Computed values

crystal, space group, case, functional, result
BaGa(BO3)F2, P63/m, -, r²SCAN, formation energy -3.05 eV/atom
Sn₈Cd₃Be₄AuP₁₆, "I-4, no. 82", -, r²SCAN, net magnetic moment 0.00 μB/atom
PtGeS, "Pca2₁, no. 29", "neutral vacant S site (VS), S-rich", HSE06, formation energy 3.38 eV
Sc₄Sr₃O₉, "R3, no. 146", -, "an estimate of Ce³⁺'s light (PBEsol ΔSCF and a learned potential's force constants, scaled to measurement)", estimated energy of Ce³⁺'s 5d-4f emission 2.49 eV